DFT results

Crystal; Space group; Case; Theory; Calculated band gap [eV]; measured
K2InBi; P41; -; r2SCAN; 0.19; -
Co1 Ni1; P-6m2, no. 187; -; r2SCAN; 0.00; -
LaCuS2; Pa-3; -; r2SCAN; 2.10; -
C4 Cl6 N2; C2/m, no. 12; -; r2SCAN+D4; 3.95; -
B2 C3 Mo4; P6_3/mmc, no. 194; -; r2SCAN; 0.00; -
Ca1 F6 Na1 Ti1; P-31c, no. 163; -; r2SCAN; 1.01; -
Ba1 Cu2 O2; I-42d, no. 122; -; HSE06; 3.04; -
Au1 In1 Th1; P-62m, no. 189; -; r2SCAN; 0.00; -
Fe4 P2 Zr1; P4_2/mnm, no. 136; -; HSE06; 0.00; -
B2 Ca1 O4; Ama2, no. 40; -; r2SCAN; 5.94; -
Ca1 Cl2; P-3m1, no. 164; -; HSE06; 6.71; Ca1 Cl2 (Pnnm): band gap = 10.5 eV (single crystal, XPS and quantum yield)
Cd1 Cs2 O2; I4/mmm, no. 139; -; HSE06; 3.05; -
F3 I1 Sn2; Cmcm, no. 63; -; HSE06; 3.11; -
Cs2 O6 Th1 U1; Fm-3m, no. 225; -; HSE06; 3.65; -
Mg2Ti2C; P-3m1; no spin; r2SCAN; 0.00; -
Li4Ti5V6S24; R-3; -; r2SCAN; 0.00; -
Mo2AlC MAX phase; -; -; r2SCAN; 0.00; -
Ba1 Pd1 Rb1 S7; Cm, no. 8; -; HSE06; 1.91; -
Mn1 O2; P4_2/m, no. 84; -; r2SCAN; 1.54; Mn1 O2 (P42/mnm): band gap = 0.26 eV (powder)
CsCaBiCl6; P312; -; HSE06; 5.09; -
ordered Mg0.5Cd0.5Se; Pmc2_1, no. 26; -; r2SCAN+rVV10; 2.12; -
Ag3 Br1 I2; Immm, no. 71; -; r2SCAN+rVV10; 1.27; -
P1 Te3 Tl1 Zn3; R3m, no. 160; -; HSE06; 0.77; -
Pd1 S1; P4_2/mmc, no. 131; -; HSE06; 0.98; Pd1 S1 (P42/m): band gap = 1.6 eV (approximate, n-type)